Computed values

Ge5S2Se3 (R-3m); PBEsol; Hill-averaged shear modulus GH 50.37 GPa; E_Hill 121.3 GPa; C11 131.5 GPa; C12 28.05 GPa; C13 45.86 GPa; C33 112.1 GPa
CaBa₅Si₂O₂ (Imm2); r2SCAN (remark: doubtful: the gap is so narrow that the bands may be crossed or inverted); theoretical energy band gap 0.12 eV
WNi4 (I4/m); r2SCAN; V/N 11.4 Å^3/atom [experimental value: volume 11.67 Å³/atom (diffraction)]
Co₂FeSb (I4/mmm), (001) biaxial strain, ε = -0.5%; PBEsol; net magnetic moment μ 1.13 μB/atom
In₃Lu₆PN₂ (C2/m); HSE12s; theoretical energy band gap 0.00 eV
hexagonal gadolinium oxide (P3̄m1), (101̄0) in-plane biaxial strain of -3.6%, no out-of-plane cell relaxation; HISS; softest optical mode frequency at q = 0 (negative if unstable) 119.5 cm^-1
yttrium tantalate (YTaO₄) (I4₁/amd); r2SCAN (remark: doubtful); hole conductivity effective mass (directional harmonic mean) 4.997 m0
GaLiNiCa (R3m); PBEsol; bulk modulus B0 49 GPa
zinc-blende aluminum nitride, (001) biaxial strain, ε = -1.5%; WC; E(ε) − E(0) 4.514 meV per atom; mean biaxial stress (tension positive) -4.367 GPa
Mo3S4Se2 (P3m1); r2SCAN+rVV10; formation energy -0.68 eV/atom
Ba2Zn (I4/mcm); HSE06; V/N 45.4 Å^3/atom
MoZrHfN₂ (R3m); PBEsol; electrical resistivity at 300 K 43.0 μΩ cm
SrV2O6 (C2/m), +2.4% biaxial strain in the (010) plane; r2SCAN (remark: without LO-TO splitting); highest optical phonon frequency at Γ 948 cm^-1
Cd₂Na₂RbKTe₄ (C222); TASK; conduction-band effective mass 0.27 m0
LiInS (Cmcm); HISS; conduction-band effective mass 0.13 m0
Ir₇Ti (Fm3̄m), (001) biaxial strain, ε = -2%; r2SCAN; V/N 13.9 Å^3/atom